Simulation summary

r²SCAN predicts that ordered PbSe0.8Te0.2 (P-3m1, no. 164) (remark: doubtful: it includes the strain energy of another functional's geometry) has a formation energy of -0.51 eV per atom.
vdW-DF3-opt2 gives Ti2Rh (I4/mmm, no. 139) (under 5 GPa) a density of states within about 0.2 eV of the Fermi level of 0.459 states/eV per atom and a mean Fermi velocity of 4.252 10⁵ m/s.
r²SCAN predicts that ordered Ni4Zn2.5Hg0.5Ge (Cmmm, no. 65) (+0.8% (001) biaxial strain) has a longest distance from Ni to its first shell of neighbours of 3.029 Å and a strain normal to the (001) plane of -1.423 %.
HSE gives MgSnSi2O7 (C2, no. 5) (at the lattice parameters of MgTiSi2O7) a theoretical band gap of 5.93 eV.
HSE predicts that CaSn2S3 (P-3m1, no. 164) (under 4.5 GPa) has a theoretical smallest direct gap of 0.681 eV and a median energy of the optical transitions of 4.181 eV.
TASK predicts that LiLuO2 (I41/amd, no. 141) (+0.75% (110) biaxial strain) has a theoretical smallest direct gap of 6.188 eV.
rigid-ion Morse (force field) predicts that SrAl2ZrO6 (P4/mmm, no. 123) has a lowest optical phonon at the zone centre (negative if imaginary) of -139.5 cm⁻¹.
GGA-PBEsol gives CrPtPdNi (P2/m, no. 10) (-0.8% (010) biaxial strain) a density of states within about 0.4 eV of the Fermi level of 1.223 states/eV per atom, a largest spin moment on one atom of 2.794 μB, an energy relative to the unstrained cell of 2.082 meV/atom and a mean in-plane stress, positive in tension of -3.071 GPa.
HSE gives MgCu2SiTe3S (Pc, no. 7) a theoretical smallest direct gap of 1.744 eV and a median energy of the optical transitions of 5.168 eV.
CHGNet 0.3.0 (machine-learned potential) gives CdSnS (P3m1) (+1.2% biaxial strain in the (0001) plane) a volume of 24.6 Å³ per atom.
GGA-PBEsol gives Co3Ni (R-3m) (+3% biaxial strain in the (0001) plane, other dimensions held) a mean distance to the nearest neighbour of 2.471 Å, a shortest distance from Co to its first shell of neighbours of 2.465 Å and a longest distance from Co to its first shell of neighbours of 2.521 Å.
HSE predicts that LuPd3Au (P1, no. 1) (44% unlike-species pairs, P1 ordering) has a theoretical band gap of 0.00 eV.
r²SCAN gives C40 chromium disilicide (P6222, no. 180) (under uniaxial strain of +0.5% in the [0001] direction) a lattice constant a of 4.362 Å, a lattice constant c of 6.348 Å, a density of 5.152 g/cm³, a mean distance to the nearest neighbour of 2.461 Å, a shortest distance from Cr to its first shell of neighbours of 2.463 Å and a longest distance from Cr to its first shell of neighbours of 2.523 Å. As measured, unstrained CrSi2 (P6222) has a = 4.422 Å and a density of 5 g/cm³ (300 K).
PET-OMat-S (machine-learned potential) predicts that Sc7Pd2Te2 (Imm2) has a shear modulus (Hill average) of 32.53 GPa, a Young's modulus (Hill average) of 85.11 GPa, a Poisson's ratio (Hill average) of 0.308, a longitudinal speed of sound in a polycrystal of 4.748 km/s, a transverse speed of sound in a polycrystal of 2.500 km/s and an elastic Debye temperature of 293.9 K.
MACE-MPA-0 (machine-learned potential) predicts that VAg3 (I4/mmm, no. 139) (remark: not the ground state; without LO-TO splitting) has a highest zone-center phonon of 175 cm⁻¹.
GGA-PBEsol gives Rb2MgMnF6 (P4/mmm, no. 123) (+1.5% (001) biaxial strain) (remark: not the ground state) a volume of 14.5 Å³ per atom.
GGA-PBEsol predicts that LiSb3O4Br2 (Amm2, no. 38) (+2% (100) biaxial strain) has a hole mass (harmonic mean over directions) of 0.914 m_e, an energy relative to the unstrained cell of 5.147 meV/atom and a mean in-plane stress, positive in tension of 2.273 GPa.
LDA gives HfTiRhAg3 (P4mm, no. 99) a theoretical band gap of 0.00 eV.
B3PW91 gives RbCeS2 (R-3m, no. 166) (remark: doubtful) a theoretical band gap of 2.76 eV.
HSE06+BSE predicts that sodium hexafluorohafnate(IV) (Na2HfF6) (Immm, no. 71) has a binding energy of the lowest direct exciton of 2.863 eV, an energy of the lowest bright exciton of 6.329 eV and a refractive index at 589 nm with excitons of 1.534.
OFR2 predicts that CoAu3Al4 (P-3m1, no. 164) has a theoretical band gap of 0.00 eV.
GGA-PBEsol predicts that lanthanum copper oxysulfide (LaCuOS) (P4/nmm, no. 129) (remark: doubtful) has an electron effective mass of 0.62 electron masses.
PBEsol+SOC predicts that BaMn2PSb (I4mm, no. 107) (ferromagnetic configuration) has a density of states within about 0.4 eV of the Fermi level of 0.716 states/eV per atom, a largest spin moment on one atom of 1.805 μB and a largest orbital moment on one atom, in size of 0.037 μB.
HSE predicts that W2Se3Te (P-6m2) has a theoretical band gap of 1.22 eV.
r2SCAN+D3(BJ) predicts that C6H2B2Cl2O4 (P-1) (at 1 GPa) (remark: without LO-TO splitting) has a highest zone-center phonon of 3263 cm⁻¹.
HSE predicts that orthorhombic SrCuO2 (under uniaxial strain of -1% in the [010] direction) (remark: doubtful) has a theoretical band gap of 0.41 eV. In the lab, unstrained SrCuO2 (Cmcm) shows a band gap of 1.42 eV (single crystal, 300 K, polarized absorption).
GGA-PBEsol gives ScMnPt2 (P4/mmm, no. 123) (-2.4% (001) biaxial strain) a density of states within about 0.2 eV of the Fermi level of 0.464 states/eV per atom, a mean Fermi velocity of 4.222 10⁵ m/s, a spin polarisation near the Fermi level of -71.29 %, a largest spin moment on one atom of 3.482 μB, an orbital moment of the most magnetic element of 0.043 μB and a mean in-plane stress, positive in tension of -6.447 GPa.
LAK gives NaSbTe2 (P1, no. 1) (58% unlike-species pairs, P1 ordering) (remark: doubtful: it includes the strain energy of another functional's geometry) a formation energy of -0.46 eV per atom.
GGA-PBEsol gives ScTaNi4Ga2 (P-6m2) a volume of 13.6 Å³ per atom.
vdW-DF gives ordered Ge0.5Sn0.5SSe (Cm, no. 8) (remark: doubtful) an electron effective mass of 0.35 electron masses.
HSE gives ordered Ba0.75Ca0.25S (P4/mmm, no. 123) (at the lattice parameters of Ba3CaSe4) an elastic constant C33 of 50.57 GPa, an elastic constant C44 of 21.96 GPa, a Poisson's ratio (Hill average) of 0.187, a longitudinal speed of sound in a polycrystal of 3.962 km/s, a transverse speed of sound in a polycrystal of 2.458 km/s and an elastic Debye temperature of 248.6 K.
LDA predicts that YAu4Ag2 (I4/mmm, no. 139) has a theoretical band gap of 0.00 eV.